formula, symmetry, method, volume [Å³/atom], lab value
Na3Nb2O4, "R-3m, No. 166", r²SCAN, 12.5, -
CsHO6P2, "P1, No. 1", r²SCAN, 16.8, -
ISbSr, "P4/nmm, No. 129", r²SCAN, 34.5, -
ErSbTe, P4/nmm, PBE, 27.9, -
Cs2Ra2V3F12, R-3, r2SCAN+rVV10, 16.5, -
F6PbSr2, "P-3m1, No. 164", r²SCAN, 16.6, -
CeNi4Tl, "F-43m, No. 216", r²SCAN, 14.8, -
CsMnF4, P-62m, r2SCAN+U, 17.5, CsMnF4 (P4/nmm): volume 16.66 Å³/atom (diffraction)
BNbSi, "Cmcm, No. 63", r2SCAN+rVV10, 12.4, -
HgO2Sr, "R-3m, No. 166", r2SCANh, 20.1, HgO2Sr (P3221): volume 20.14 Å³/atom (diffraction)
AsCsZn, "P4/nmm, No. 129", r2SCAN+rVV10, 27.5, -
ReTcTi2, "Fm-3m, No. 225", r²SCAN, 14.9, -
CeCuGdNi, "Amm2, No. 38", r²SCAN, 21.5, -
Ge2O7S, "P1, No. 1", r2SCAN+U, 12.6, -
F12Fe2Li3Pd, "Cmm2, No. 35", r2SCAN+U, 11.1, -
As2NaPtRb, "Cmme, No. 67", r²SCAN, 33.2, -